Computed values

| Formula | Symmetry | System | Method | Remark | Result | experimental value |
|---|---|---|---|---|---|---|
| rock-salt ZnO | Fm-3m, #225 | - | PBEsol on HSE06 bands with spin–orbit coupling | - | isotropically averaged electron mobility μe at room temperature 409.8 cm2/V·s | ZnO (zincite, P63mc): electron mobility 200 cm²/(V s) (lattice mobility) |
| GaAlN₂ | R-3m, #166 | ε_biax = +2% in the (11-20) plane | PBEsol on HSE06 bands with spin–orbit coupling | - | isotropically averaged electron mobility μe at room temperature 478.5 cm2/V·s; average electron mobility in the strained plane at room temperature 501.7 cm2/V·s; μe,⊥(300 K) along the strain-plane normal 432.2 cm2/V·s; hole mobility at room temperature averaged over x, y and z 48.18 cm2/V·s; average hole mobility in the strained plane at room temperature 16.16 cm2/V·s; hole mobility μ⊥ at room temperature (perpendicular to the strain plane) 112.2 cm2/V·s | Al0.5Ga0.5N (alloy, P63mc): electron mobility 33.6 cm²/(V s) (film, doped, 1.4e+18 carriers per cm³, 295 K, Hall mobility, van der Pauw Hall effect); Al0.5Ga0.5N (alloy, wurtzite, P63mc): hole mobility 2.7 cm²/(V s) (film, 2.2e+17 carriers per cm³, p-type, Mg-doped, on AlN/sapphire template) |
| InN | - | ε_biax = +1.5% in the (0001) plane | PBEsol on HSE06 bands with spin–orbit coupling | - | isotropically averaged electron mobility μe at room temperature 5092 cm2/V·s; average electron mobility in the strained plane at room temperature 5499 cm2/V·s; μe,⊥(300 K) along the strain-plane normal 4277 cm2/V·s; hole mobility at room temperature averaged over x, y and z 61.76 cm2/V·s; average hole mobility in the strained plane at room temperature 46.38 cm2/V·s; hole mobility μ⊥ at room temperature (perpendicular to the strain plane) 92.50 cm2/V·s | unstrained InN (wurtzite, P63mc): electron mobility 3200 cm²/(V s), hole mobility 30 cm²/(V s) (300 K) |
| ScAlN2 | P3m1 | +1.6% biaxial strain in the (0001) plane | PBEsol on HSE06 bands with spin–orbit coupling | - | isotropically averaged electron mobility μe at room temperature 292.2 cm2/V·s; average electron mobility in the strained plane at room temperature 366.6 cm2/V·s; μe,⊥(300 K) along the strain-plane normal 143.3 cm2/V·s; hole mobility at room temperature averaged over x, y and z 11.44 cm2/V·s; average hole mobility in the strained plane at room temperature 3.911 cm2/V·s; hole mobility μ⊥ at room temperature (perpendicular to the strain plane) 26.50 cm2/V·s | - |
| BN | F-43m, #216 | ε_biax = +1% in the (001) plane | PBEsol on HSE06 bands with spin–orbit coupling | - | isotropically averaged electron mobility μe at room temperature 1086 cm2/V·s; average electron mobility in the strained plane at room temperature 1354 cm2/V·s; μe,⊥(300 K) along the strain-plane normal 551.5 cm2/V·s; hole mobility at room temperature averaged over x, y and z 437.9 cm2/V·s; average hole mobility in the strained plane at room temperature 458.9 cm2/V·s; hole mobility μ⊥ at room temperature (perpendicular to the strain plane) 396.0 cm2/V·s | BN (cubic, F-43m): hole mobility 500 cm²/(V s) (300 K, p-type, acceptor concentration 5e18 cm-3); unstrained BN (cubic, F-43m): electron mobility 200 cm²/(V s) (300 K) |
| TiSiC₂ | R3m, #160 | - | PBEsol on HSE06 bands with spin–orbit coupling | doubtful | isotropically averaged electron mobility μe at room temperature 63.48 cm2/V·s; basal-plane electron mobility at room temperature 66.46 cm2/V·s; μe along c at room temperature 57.50 cm2/V·s; electron mobility along the stress direction at room temperature 66.46 cm2/V·s; electron mobility μe at room temperature averaged over directions normal to the stress axis 61.98 cm2/V·s | - |
| cubic BAs | F-43m, #216 | under uniaxial strain of +2.4% in the [001] direction | PBEsol on HSE06 bands with spin–orbit coupling | - | isotropically averaged electron mobility μe at room temperature 1585 cm2/V·s; electron mobility along the stress direction at room temperature 2208 cm2/V·s; electron mobility μe at room temperature averaged over directions normal to the stress axis 1274 cm2/V·s; hole mobility at room temperature averaged over x, y and z 5120 cm2/V·s; 300 K mobility of holes in the loading direction 5289 cm2/V·s; average μh normal to the stress axis at room temperature 5035 cm2/V·s | - |
| 2H-SnS₂ | - | ε_biax = -2% in the (0001) plane | PBEsol on HSE06 bands with spin–orbit coupling | - | isotropically averaged electron mobility μe at room temperature 75.58 cm2/V·s; average electron mobility in the strained plane at room temperature 83.41 cm2/V·s; μe,⊥(300 K) along the strain-plane normal 59.91 cm2/V·s; hole mobility at room temperature averaged over x, y and z 28.54 cm2/V·s; average hole mobility in the strained plane at room temperature 37.24 cm2/V·s; hole mobility μ⊥ at room temperature (perpendicular to the strain plane) 11.14 cm2/V·s | SnS2 (P-3m1): electron mobility 46 cm²/(V s) (single crystal, 298 K, n-type, vapor transport, annealed 500 C in sulfur) |